Computed values

We ran r2SCAN+U on α-PbO2-type magnesium fluoride and found that its volume per atom is 11 A^3/atom. In experiments on MgF2 (P42/mnm), the volume is 10.88 Å³/atom (diffraction).
When Al6WO12 (R-3) is calculated with HSE06, the calculated minimum direct band gap is 4.51 eV, the density ρ is 5.31 g/cm3 and the energy relative to competing phases is 40 meV/atom.
When the (131) Hf5NbC6 surface (C2/m, #12) is calculated with r²SCAN, the surface energy per unit area is 1.8 J/m2.
When Pd2InF7 (C2221, #20) is calculated with r²SCAN, the energy relative to competing phases is 30 meV/atom and the crystal binding energy relative to isolated atoms is 3.61 eV/atom.
When FeSc2Al2O6N (P63mc, #186) is calculated with r2SCAN+U, the calculated minimum direct band gap is 2.22 eV.
We ran r²SCAN on Cr3Mn3In2 (P-4m2, #115) and found that its net magnetic moment μ is 1.0 Bohr magnetons per atom.
We ran r2SCANh on Cs2AuI (Fm-3m, #225) and found that its volume per atom is 45 A^3/atom.
We ran r²SCAN on GeSi2O2 (P21) and found that its formation enthalpy is -1.7 eV/atom.
We ran HSE06 on FeBeSi (I4mm, #107) and found that its calculated band-gap energy is 1.5 eV.
When MgW3O8 (C2/m) is calculated with r2SCAN+U, the highest magnetic moment on any atom is 0.91 μ_B, the saturation magnetic polarisation Js is 0.34 T and the energy change from FM to the most stable non-FM ordering is 7 meV per magnetic atom.
When CaMoO3 (P21/m) is calculated with r2SCAN+rVV10, the volume per atom is 11 A^3/atom. As measured, CaMoO3 (Pnma) has a volume of 11.84 Å³/atom (diffraction).
We ran r²SCAN on Mn3Co2Ge5 (Cmmm, #65) and found that its density ρ is 7.31 g/cm3, its energy relative to competing phases is 92 meV/atom, its crystal binding energy relative to isolated atoms is 3.94 eV/atom and its electronic density of states at the Fermi level N(EF) is 0.36 per eV per atom.
We ran r2SCANh on La2TiNbO3N3 (R3, #146) and found that its formation enthalpy is -2.6 eV/atom.
When SrNi2O4 (P21/m, #11) is calculated with r2SCAN+U, the volume per atom is 12 A^3/atom.
We ran r²SCAN on LiMgTi4V2N8 (C222) and found that its bulk modulus K is 248 GPa.
We ran r²SCAN on CsBeVS3 (Pnma) (remark: the magnetic order is undecided) and found that its net magnetic moment μ is 0.3 Bohr magnetons per atom.
We ran r²SCAN on FeTa3N6 (Cm, #8) and found that its volume per atom is 14 A^3/atom.
When Li2IrTeSe5 (P212121, #19) is calculated with r²SCAN, the formation enthalpy is -0.6 eV/atom.
When ZnTi2Se4 (Fd-3m, #227) is calculated with r²SCAN, the highest magnetic moment on any atom is 0.85 μ_B, the saturation magnetic polarisation Js is 0.15 T, the spin polarization ratio at the Fermi energy (absolute value) is 98 % and the energy change from FM to the most stable non-FM ordering is 12 meV per magnetic atom.
We ran r2SCAN+rVV10 on Ni3P (trinickel phosphide) (P42/n, #86) and found that its formation enthalpy is -0.4 eV/atom. In experiments on Ni3P (Fe3P type, I-4), the formation enthalpy is -202.5 kJ/mol, or -0.5247 eV/atom (from red phosphorus).
When Y2C3Sb (C2/m, #12) (no spin) is calculated with r2SCAN+rVV10, the formation enthalpy is -0.6 eV/atom.
When MoTcP2 (Pmn21) is calculated with r²SCAN, the bulk modulus K is 213 GPa.
When Mn2Pt4ZnGa (P4/mmm, #123) is calculated with r²SCAN, the bulk modulus K is 188 GPa.
We ran HSE06 on ZnMnO2 (P3m1, #156) and found that its formation enthalpy is -1.7 eV/atom.